Computed values

| crystal | space group | measured | functional | remark | volume [Å³ per atom] |
|---|---|---|---|---|---|
| LaCuO3 | Ama2 | LaCuO3 (P4/mmm): volume = 11.59 Å³/atom (diffraction) | r²SCAN | - | 13.9 |
| Ag2HgBr4 | I-4 | - | PBEsol0 | - | 30.8 |
| Li3BiO4 | I-43m | - | HSE06 | - | 10.2 |
| LiAgAl2S4 | I-4 | - | HSE06 | - | 20.6 |
| Pd2Au5Hg2 | C2/m | - | PET-OMAD-S (machine-learned potential) | - | 17.0 |
| Pt10CuAg | Cm | - | PET-MAD-S 1.6 (machine-learned potential) | doubtful | 15.4 |
| ZrTa5NiGe2 | Amm2 | - | r²SCAN | - | 16.9 |
| U3Ru2RhSn3 | P-6 | - | r²SCAN | doubtful | 21.0 |
| Ta6MoW4Co | Imm2 | - | EAM (force field) | - | 16.5 |
| ordered In0.5Ga0.5S0.25Se0.75 | Pm | - | rev-vdW-DF2 | - | 26.5 |
| Sr2Ca3Ir2 | P-1 | - | r²SCAN | - | 29.3 |
| Mn2ZnGa | Fm-3m | - | r2SCAN+rVV10 | - | 14.0 |
| RuCo4Ni | Amm2 | - | PBEsol | - | 10.9 |
| Ta3VPt4 | Fmm2 | - | r2SCAN+D3(BJ) | - | 15.6 |
| Sc2Pd3PtZn3 | Cm | - | PET-OMat-S (machine-learned potential) | - | 16.0 |
| CoGaGe | F-43m | - | r²SCAN | - | 14.5 |
| CsCrTe2 | R-3m | - | SevenNet-0 (machine-learned potential) | - | 33.8 |
| Mo3Ru5 | P-6m2 | - | PBEsol | - | 14.1 |
| SrScCuTe3 | Cmcm | - | r²SCAN | - | 28.1 |
| Ta2CSe2 | C2/m | - | r2SCAN+D3(BJ) | - | 17.3 |
| LaOs2Ga2C | P4/mmm | - | HSE06 | - | 16.1 |
| copper germanium telluride | Cm | - | HSE06 | - | 27.1 |
| NaMg2AlSe2S2 | Fmm2 | - | r²SCAN | - | 24.4 |
| RbLiHgF6 | P312 | - | PET-MAD-S 1.6 (machine-learned potential) | - | 17.4 |
| Mg3H4Si2O9 | P31m | volume = 9.95 Å³/atom (diffraction) | rVV10 | - | 10.1 |
| Tl2Cu2ZrS4 | C2/m | - | HSE06 | - | 21.5 |
| ordered CdSn0.5Ge0.5As2 | P-42m | - | PET-OMAD-S (machine-learned potential) | - | 26.6 |
| ZrTi2Fe3 | P4/mmm | - | r²SCAN | - | 13.7 |
| ordered BaSb0.25As0.75 | P1 | - | PBEsol | - | 33.6 |
| ordered LiHf1.5Zr0.5N3 | Cm | - | PBEsol | doubtful: it relaxed to a cell whose proportions differ from the given one's by over 8% | 11.5 |
| Ag2CdSiS3Te | Cm | - | r²SCAN | - | 24.2 |
| ordered BaCoSi0.25Ge0.75 | I4mm | - | PBEsol | - | 25.6 |